Computed values

| Crystal | Space group | System | Method | Remark | Result | lab value |
|---|---|---|---|---|---|---|
| Ba₂SbBr | Fd3̄m, cubic | - | r²SCAN+rVV10 | - | volume per atom 42 Å3/atom | - |
| Sr3NbO5 | P4/mmm | - | r²SCAN+rVV10 | - | modulus of rigidity (G) 67 GPa; tensile modulus 171 GPa | - |
| KAu₂ | Fd3̄m, cubic | - | PBEsol | - | modulus of rigidity (G) 25 GPa; tensile modulus 67 GPa | - |
| Ni₂MnS₃ | P6₃/mmc, hexagonal | - | Meep, on r²SCAN with the gap of HSE06 | - | extinction ratio of the wire-grid polariser at a wavelength of 193 nm 37.0 dB; transmittance of the wire-grid polariser at a wavelength of 193 nm 25 % | - |
| AuCl | P3221 | - | r²SCAN+D4 | - | density 7.23 g/cm³; decomposition energy ΔEd (compound minus competing phases) 89 meV atom⁻¹ | AuCl (I41/amd): density = 7.57 g/cm³ |
| wurtzite beryllium oxide | P6₃mc, hexagonal | temperature: 300 | Boltzmann equation in r²SCAN | - | average lattice thermal conductivity at room temperature (r2SCAN) 379.7 W/(m K); lowest directional κL at room temperature (r2SCAN, phonon BTE) 373.05 W/(m K); κph anisotropy ratio (max/min, 300 K, r2SCAN-BTE) 1.03; average phonon linewidth-to-frequency ratio at room temperature from the Boltzmann transport equation with r2SCAN 0.18 %; ratio of coherence conductivity κc to total lattice thermal conductivity κL at room temperature (BTE with the r2SCAN functional) 0.03 % | thermal conductivity = 240 W/(m K) (298 K) |
| Y₂SnS₄ | R3̄m, rhombohedral | - | r2SCAN | - | volume per atom 26 Å3/atom | - |
| ScHfCu4 | P4/mmm | - | PBEsol | - | volume per atom 15 Å3/atom | - |
| TaNb₅AlSn | Pmm2, orthorhombic | - | r2SCAN | - | density 9.10 g/cm³; decomposition energy ΔEd (compound minus competing phases) 50 meV atom⁻¹; cohesive energy of the solid 6.07 eV per atom; DOS at EF 1.37 per eV per atom | - |
| LaCrOS₂ (101) | Pnma, orthorhombic | - | r2SCAN | may be polar | γ_surf 1.3 J m-2 | - |
| aluminum antimonide | - | - | HSE06+D3 | without LO-TO splitting | highest Γ-point phonon frequency 334 1/cm | highest zone-centre phonon = 319 cm⁻¹ (infrared reststrahlen reflectivity) |
| Au₃Hg | Pmma, orthorhombic | - | r²SCAN, from the Fermi surface | - | average plasma frequency 6.00 eV | - |